Calculations on PtTiSi [P63mc, No. 186] with r2SCAN yield an E_f of -1.00 eV atom⁻¹. Calculations on Sc4Sr2BaO9 [R-3m, No. 166] with SevenNet-0 (machine-learned potential) yield an E_f of -3.28 eV atom⁻¹. With HSE06, we obtain for RhWO4 [Cmmm, No. 65] (on the lattice of WCrO4) a density of states N(E) averaged over approximately E_F ± 0.4 eV of 0.119 states/eV per atom. Calculations on BiAl2SbTe4 [P2/m, No. 10] (at 3 GPa) with MACE-MPA-0 (machine-learned potential) yield a minimum optical phonon frequency ω_min at the Γ point (imaginary modes negative) of -61.89 cm^-1. With r2SCAN, we obtain for Pb4SSe2Te [P4/mmm] (-1% biaxial strain in the (001) plane) (remark: without LO-TO splitting) a highest Γ-point phonon frequency of 175 cm^-1. With HSE06, we obtain for manganese aluminum boride MAB phase (+1% uniaxial strain along [100]) a magnetic moment per atom of 0.20 μB per atom. Calculations on TiIrRhIn [I-4m2] (+0.5% biaxial strain in the (001) plane) with HSE06 yield a V/N of 15.5 Å³ per atom. With r2SCAN, we obtain for molybdenum mononitride [P63/mmc, No. 194] (-0.5% uniaxial strain along [0001]) a lattice parameter a of 2.850 Å, a lattice parameter c of 11.33 Å, a density of 9.162 g/cc, an average nearest-neighbour interatomic distance of 2.154 Å, a shortest Mo–neighbor distance in the first coordination shell of 2.136 Å and a d_max from Mo to its first coordination shell of 2.208 Å. Experimentally, unstrained MoN (hexagonal) has a density of 9.18 g/cm³ (theoretical (full) density). Calculations on PbPdF6 [R-3, No. 148] with PBEsol yield a C13 of 9.12 GPa, a C33 of 32.74 GPa, a C44 of 21.54 GPa, a polycrystalline longitudinal sound velocity of 2.016 km/s, a v_t (polycrystal) of 1.358 km/s and a Debye temperature from elastic constants of 174.3 K. With HSE06+D3(BJ), we obtain for BiYO2I2 [P4mm, No. 99] (+2% biaxial strain in the (001) plane) a minimum optical phonon frequency ω_min at the Γ point (imaginary modes negative) of 45.26 cm^-1. With HSE06, we obtain for Ru2Mo2CN [Imm2, No. 44] a density of states N(E) averaged over approximately E_F ± 0.2 eV of 0.505 states/eV per atom. With HSE06, we obtain for FeInCaF6 [P3m1, No. 156] a V/N of 15.1 Å³ per atom. With B3PW91, we obtain for herzenbergite (tin monosulfide) a computed bandgap of 1.92 eV. In the lab, it shows a band gap of 1.16 eV (orthorhombic (GeS-type, Pnma), single crystal, 20 K, x-polarised optical absorption). Calculations on Si2CGe [Pmn21, No. 31] (-1.2% uniaxial strain along [010]) with rev-vdW-DF2 yield a density of states N(E) averaged over approximately E_F ± 0.2 eV of 0.173 states/eV per atom. Calculations on Co4RhIr5 [Amm2, No. 38] with HSE06 (remark: doubtful: the cell isn't fully relaxed) yield a computed bandgap of 0.00 eV. With HISS, we obtain for zincblende mercury telluride a V/N of 34.5 Å³ per atom. Experimentally, it has a volume of 33.50 Å³/atom (diffraction). Calculations on Al3Cu2PtRh2 [Cmm2, No. 35] with LDA yield an E_f of -0.57 eV atom⁻¹. With EAM (force field), we obtain for Cu4Pt5 [I4/mmm, No. 139] a V/N of 13.1 Å³ per atom. With r2SCAN+rVV10, we obtain for RhRuAl2 [Fm-3m] a V/N of 13.1 Å³ per atom. Calculations on Ba2PtGa [R3m] with PBEsol yield a C33 of 15.79 GPa, a C44 of 2.97 GPa, a Voigt-Reuss-Hill Poisson ratio ν_VRH of 0.335, a polycrystalline longitudinal sound velocity of 2.091 km/s, a v_t (polycrystal) of 1.041 km/s and a Debye temperature from elastic constants of 104.8 K. With v2-sregTM, we obtain for InAlY2Br8 [P-1, No. 2] a m_h* (harmonic average over directions) of 0.650 m_e. Calculations on Zn4MgS3Se2 [R3m, No. 160] (+3.6% uniaxial strain along [1-100], other dimensions held) with r2SCAN (remark: without LO-TO splitting) yield a highest Γ-point phonon frequency of 370 cm^-1. With vdW-DF-cx, we obtain for silver cadmium iodide [I-42m, No. 121] (-2.4% biaxial strain in the (100) plane) a computed minimum direct energy gap of 1.621 eV. With TPSS, we obtain for Al3AgSc4 [Pmmm, No. 47] an E_f of -0.41 eV atom⁻¹.